First-principles data

Within PBE0, LiFeCl4 (lithium iron chloride) (space group No. 65) is found to have a calculated band gap of 3.52 eV.
H (space group No. 205) (at 1 gigapascals) was studied in HSE06+D3 (remark: doubtful: two programs disagree under rVV10), where its calculated band gap equals 10.45 eV. In the lab, H2 (solid, P63/mmc) at ambient pressure shows an optical gap of 11.1 eV (solid hydrogen, absorption edge, approximate).
Within HSE, AuAgF6 (space group R-3) is found to have a calculated band gap of 2.38 eV.
SrYSi (strontium yttrium silicide) (space group No. 129) was studied in AM05, where its calculated band gap equals 0.00 eV.
Within r²SCAN, Ga2Al3O8 (gallium aluminum oxide) (space group No. 12) is found to have a calculated band gap of 0.00 eV.
Ge5SSeTe3 (space group Cm) (+2% biaxial strain in the (001) plane, other dimensions held) was studied in r²SCAN, where its calculated band gap equals 0.57 eV.
Within HSE03, the Nb-Fe-Rh compound Nb3FeRh2 (space group No. 123) is found to have a calculated band gap of 0.00 eV.
KIO3 (space group Pmn21) was studied in mBEEF, where its calculated band gap equals 2.96 eV. When KIO3 (P1) is measured, the optical gap is 4.02 eV (single crystal, 298 K, optical absorption edge).
Within HSE, Ag2Sb (silver antimonide) (space group No. 225) is found to have a calculated band gap of 0.00 eV.
layered LiCoO2 (space group R-3m) (+2.4% uniaxial strain along [1-100]) was studied in GGA-PBEsol, where its calculated band gap equals 0.89 eV.
Ag3Cu2 (space group C2/m) was studied in rev-vdW-DF2, where its calculated band gap equals 0.00 eV.
Within DFT-LDA, ordered MnS0.25Te0.75 (space group No. 160) (remark: not the ground state) is found to have a calculated band gap of 0.00 eV.
Within HISS+SOC, the Hf-Zr-Ga-Al compound Hf2ZrGa3Al6 (space group No. 69) (at 2 gigapascals) is found to have a calculated band gap of 0.00 eV.
Within DD-RSH-CAM, Hf3SiO8 (space group No. 121) (keeping the Hf3GeO8 lattice) is found to have a calculated band gap of 7.41 eV.
Within HSE06+D3(BJ), TiSSe (space group No. 186) (keeping the SnSSe lattice) is found to have a calculated band gap of 0.90 eV.
Fe4GaZn (space group P-1) was studied in BEEF-vdW, where its calculated band gap equals 0.00 eV.
ZrV3B4 (zirconium vanadium boride) (space group No. 25) (keeping the ZrTa3B4 lattice) was studied in HSE, where its calculated band gap equals 0.00 eV.
ScGe2GaSe5 (space group No. 156) was studied in r²SCAN, where its calculated band gap equals 0.00 eV.
K2NaH2F (space group Cm) (+1.2% biaxial strain in the (001) plane) was studied in DD-RSH-CAM, where its calculated band gap equals 6.44 eV.
Within DD-PBE0, K2MgGeS4 (space group No. 121) is found to have a calculated band gap of 4.84 eV.
Within DD-r2SCANH, MgS2 (magnesium sulfide) (space group No. 166) is found to have a calculated band gap of 2.60 eV.
Within GGA-PBEsol, Sn2P2TeSe (space group No. 44) is found to have a calculated band gap of 0.00 eV.
Within HSE, ordered GaAs0.75Sb0.25 (space group No. 38) (keeping the In4As3Sb lattice) is found to have a calculated band gap of 0.00 eV. Experimentally, GaAs0.75Sb0.25 (alloy, F-43m) has a band gap of 1.08 eV (film, 300 K, photoemission).
Within HSE12s, GaAl3N2P2 (space group P3m1) (+4.5% biaxial strain in the (0001) plane) is found to have a calculated band gap of 0.45 eV.
LaSbAs (space group No. 187) was studied in TASK, where its calculated band gap equals 0.00 eV.
InGaSe3 (indium gallium selenide) (space group No. 9) was studied in GW (G₀W₀@r2SCAN), where its calculated band gap equals 2.03 eV.
Within HSEsol, the Ba-Ca-Pd-Zn compound BaCaPd4Zn4 (space group No. 65) is found to have a calculated band gap of 0.00 eV.
MgZnSn2P3Sb (space group No. 1) was studied in DFT-LDA, where its calculated band gap equals 0.35 eV.
α-CdP2 was studied in TASK, where its calculated band gap equals 2.17 eV. Measurements on CdP2 (P43212) find a band gap of 2.02 eV (single crystal, 293 K).
Within HSE, ZnTiO3 (zinc titanium oxide) (space group No. 2) ((001)-plane biaxial strain: +2%) is found to have a calculated band gap of 4.96 eV. As measured, unstrained ZnTiO3 (R-3) has a band gap of 3.06 eV.
BiSc3S2Te4 (space group No. 160) was studied in HISS, where its calculated band gap equals 1.53 eV.
ordered PbS0.25Se0.75 (space group No. 166) was studied in r²SCAN, where its calculated band gap equals 0.66 eV.